{"formula": "body-centered cubic Ag3PO4", "case": "geometry optimized with r2SCAN", "xc": "LC-ωPBE", "calculated minimum direct band gap [eV]": 7.48}
{"formula": "tetragonal Cu2ZnSnSe4", "sg": "I-42m, No. 121", "experiment": "Cu2ZnSnSe4 (I-4): band gap = 1.0 eV", "xc": "hybrid DFT (HSE06)", "calculated minimum direct band gap [eV]": 0.69}
{"formula": "trigonal Ba5Ta4O15", "sg": "P-3m1, No. 164", "xc": "PBE0", "calculated minimum direct band gap [eV]": 5.42}
{"formula": "orthorhombic BaCoF4", "sg": "Cmc2_1, No. 36", "xc": "revPBE", "calculated minimum direct band gap [eV]": 0.89}
{"formula": "CsGeI3", "sg": "R3m", "experiment": "band gap = 1.6 eV", "xc": "hybrid DFT (HSE06)", "calculated minimum direct band gap [eV]": 1.46}
{"formula": "scheelite-type BaMoO4", "sg": "I4_1/a, No. 88", "case": "geometry optimized with r2SCAN", "experiment": "optical gap = 4.5 eV (scheelite, powder, ball-milled 5 h at 500 rpm, crystallite size 24 nm, UV-Vis absorption)", "xc": "HSE06 with spin-orbit coupling", "calculated minimum direct band gap [eV]": 5.58}
{"formula": "orthorhombic NaGe3P3", "sg": "Pmc2_1, No. 26", "case": "geometry optimized with r2SCAN", "xc": "HISS", "calculated minimum direct band gap [eV]": 2.32}
{"formula": "hexagonal Hg3AsS4Cl", "sg": "P6_3mc, No. 186", "case": "geometry optimized with r2SCAN", "xc": "r2SCANh", "calculated minimum direct band gap [eV]": 2.70}
{"formula": "antifluorite Mg2Si", "experiment": "smallest direct gap = 2.1 eV (fluorite, Γ15 to Γ1 transition, from optical spectra)", "xc": "hybrid DFT (HSE06)", "calculated minimum direct band gap [eV]": 2.54}
{"formula": "cubic La2O3", "experiment": "La2O3 (C-form, Ia-3): optical gap = 5.6 eV (film, onset of strong absorption, UV absorption edge)", "xc": "HSE06+D3", "calculated minimum direct band gap [eV]": 5.15}
{"formula": "Tm2ZnS4", "sg": "Pnma", "case": "on the r2SCAN structure", "experiment": "band gap = 3.6 eV (olivine type)", "xc": "r2SCANh", "remark": "4f levels left out", "calculated minimum direct band gap [eV]": 3.39}
{"formula": "orthorhombic Ba3Tb2P4S16", "sg": "Pbcn, No. 60", "xc": "B3LYP", "remark": "4f levels left out", "calculated minimum direct band gap [eV]": 3.85}